First-principles data

Crystal  Space group  Case  experimental value  Functional  Remark  Result
GeS  R3m  sheet, 1 layer  bulk GeS (Pnma): smallest direct gap 1.59 eV (single crystal, 295 K, photoreflectance)  LDA  -  calculated smallest direct gap 2.669 eV
TiSi2O6  C2, monoclinic  -  -  MACE-MPA-0 (machine-learned potential)  -  formation energy -3.03 eV/atom
ordered Mg0.5Zn0.5O  C2, monoclinic  point defect Mg_Zn⁰ (site 2 of 3), 36-atom simulation cell  -  PBEsol  -  mean outward shift of the defect site's first shell of neighbours -0.010 Å; largest shift of a host atom 0.017 Å
gallium telluride  -  point defect Ga_Te⁰ in a sheet, 36-atom simulation cell  -  RPBE  -  largest spin moment on one atom 0.235 μB
LaZrBr2  R3m  sheet, 3 layers  -  PBE+D3(BJ)  -  cleavage energy 0.34 J/m2
Ga3AlO6  R3  -  -  MACE-MPA-0 (machine-learned potential)  -  volume 9.6 Å³/atom
strontium cerate  P3m1, trigonal  point defect V_O⁰ (9-fold site), supercell size: 45 atoms, reference: pure elements  -  r2SCAN  doubtful: it includes the strain energy of another functional's geometry  formation energy 3.77 eV
wurtzite gallium nitride  -  point defect V_N⁰, biaxially strained by +2% in the (0001) plane, cell of 36 atoms  -  PBEsol  doubtful  net spin moment of the cell 0.481 μB; largest spin moment on one atom 0.017 μB